Simulation summary

YSc3InN5 (#8)
functional: GGA-PBEsol
volume: 12.1 Å³ per atom

ordered Hf0.5Zr0.5O2 (#7), (010)-plane biaxial strain: -0.5%
functional: r²SCAN
volume: 11.6 Å³ per atom

ZrW2 (Fd-3m), -3.6% biaxial strain in the (001) plane
functional: PW91
volume: 18.1 Å³ per atom
measured: unstrained ZrW2 (Fd-3m): volume = 18.51 Å³/atom (diffraction)

FeNiBr4 (C2/m)
functional: rev-vdW-DF2
volume: 23.9 Å³ per atom

Na2CuF4 (#14), (100)-plane biaxial strain: -0.75%
functional: PET-OMat-S (machine-learned potential)
volume: 12.7 Å³ per atom
measured: unstrained Na2CuF4 (P21/c): volume = 12.26 Å³/atom (diffraction)

HfSiC2 (#186)
functional: GGA-PBE
volume: 13.4 Å³ per atom

W2MoO9 (#65)
functional: GGA-PBE
volume: 14.0 Å³ per atom

YCr3FeC (#191)
functional: GGA-PBE
volume: 13.0 Å³ per atom

Cr2MoO9 (P-3m1)
functional: GGA-PBE
volume: 12.5 Å³ per atom

MgAl2S2Se2 (#166), (0001)-plane biaxial strain: -1.6%
functional: DFT-LDA
volume: 21.3 Å³ per atom

ordered Sc0.6Ga0.4N (#71)
functional: GGA-PBEsol
volume: 10.5 Å³ per atom

InAl2N3 (#156), uniaxial strain ∥ [1-100]: -1%
functional: GGA-PBEsol
volume: 12.0 Å³ per atom

ordered W0.5Mo0.5N (#164), (11-20)-plane biaxial strain: +2%
functional: GGA-PBEsol
volume: 10.1 Å³ per atom

ordered In2S1.5Te1.5 (#12), 3 GPa
functional: PBE+D3(BJ)
volume: 24.9 Å³ per atom

ordered CdSe0.5Te0.5 (#160)
functional: optB88-vdW
volume: 33.2 Å³ per atom

LaPd3B (#221), 4 GPa
functional: GGA-PBE
volume: 16.7 Å³ per atom
measured: LaPd3B (Pm-3m) at ambient pressure: volume = 15.13 Å³/atom (diffraction)

NbCrGe (#156)
functional: GGA-PBEsol
volume: 15.4 Å³ per atom

BeZnSeTe (#156), (0001)-plane biaxial strain: -0.75%
functional: GGA-PBE
volume: 22.9 Å³ per atom

ErNi6Ge4Si2 (#191)
functional: GGA-PBE
volume: 13.5 Å³ per atom

ordered MoS0.5Se1.5 (#156)
functional: GFN1-xTB (tight binding)
remark: doubtful: it relaxed to a cell whose proportions differ from the given one's by over 8%
volume: 19.6 Å³ per atom

Sc2TaNbN4 (P-6m2)
functional: GGA-PBE
volume: 10.9 Å³ per atom

InGa4AlN6 (#156)
functional: MACE-MPA-0 (machine-learned potential)
volume: 12.2 Å³ per atom

Ga3P2Sb (P3m1)
functional: AM05
volume: 23.3 Å³ per atom

ordered ZnS0.5Te0.5 (#160)
functional: RPBE
volume: 26.3 Å³ per atom